formula, symmetry, case, functional, remark, result, experimental value
cubic ordered Hf₀.₅Ti₀.₅Ni₂, F4̄3m, -, MS1, -, calculated E_gap 0.00 eV, -
orthorhombic Nb₂Mo₂CN₂, Imm2, -, HSE06, -, heat of formation -0.57 eV atom⁻¹, -
triclinic K₂Sb₂STe₂Se, P1, -, PET-OMAD-S (machine-learned potential), without LO-TO splitting, maximum zone-center phonon frequency (no LO-TO splitting) 314 cm⁻¹, -
rhombohedral Lu₂Rh₃Ge, R3̄m, -, optB88-vdW, -, mean density of states in a window of roughly ±0.2 eV centred on EF 0.570 states/eV per atom, -
monoclinic Cd₅ZnTe₄Se₂, Cm, -, r2SCAN, -, hole effective mass (harmonic mean over directions) 0.266 m₀, -
tetragonal SrMgZnGa₂, I4̄m2, "(110) biaxial strain, ε = -0.75%", r2SCAN, without LO-TO splitting, maximum zone-center phonon frequency (no LO-TO splitting) 251 cm⁻¹, -
hexagonal Ti₆CuSn₂, P6̄2m, -, PBEsol, -, electron-phonon resistivity at 300 K 81.6 micro-ohm cm, -
Sc3Zn2Cd, P4/mmm, -, PBEsol, -, "c33 105.8 GPa; c44 70.29 GPa; Drude ħω_p (rms average over x, y and z) 3.601 eV; ħω_p,ab 3.661 eV; c-axis Drude plasma frequency 3.478 eV; product of resistivity and electron mean free path, averaged over directions 12.84 10⁻¹⁶ Ω m²", -
monoclinic BiSbAlS₄Br, Cm, "(001) biaxial strain, ε = -1.6%", HSE06+D3(BJ), without LO-TO splitting, maximum zone-center phonon frequency (no LO-TO splitting) 371 cm⁻¹, -
rhombohedral Ta₂GaC, R3m, -, PBEsol, -, wavenumber of the lowest-lying optical phonon at the Brillouin zone centre (negative if imaginary) 110.7 cm⁻¹; phonon-induced electrical resistivity parallel to the basal plane at 300 K 11.69 micro-ohm cm; c-axis ρe-ph at 300 K 62.37 micro-ohm cm; EPC constant λ 0.385; average distance an electron travels between collisions at 300 K 8.545 nm, -
monoclinic PtAlF₆, C2/m, -, r²SCAN+rVV10, -, wavenumber of the lowest-lying optical phonon at the Brillouin zone centre (negative if imaginary) 88.77 cm⁻¹, -
monoclinic Sb₂Te₂Se, P2₁/m, -, r2SCAN, without LO-TO splitting, maximum zone-center phonon frequency (no LO-TO splitting) 186 cm⁻¹, "Sb2Te2Se (rhombohedral tetradymite-type, R-3m): highest zone-centre phonon = 168 cm⁻¹ (300 K, polarised micro-Raman)"
monoclinic RhTeS₂, C2/m, "(001) biaxial strain, ε = +2.4%", r²SCAN+SOC, -, V/N 22.0 Å³ per atom, -
tetragonal Ag₈In, I4/mmm, -, LAK, doubtful: it includes the strain energy of another functional's geometry, heat of formation 0.05 eV atom⁻¹, -
MgPt3Se8, R-3m, -, r²SCAN+D3(BJ)-ATM, -, calculated E_gap 0.00 eV, -
monoclinic ordered Sn₀.₁Ge₀.₉, Cm, -, HSE06, -, V/N 24.1 Å³ per atom, -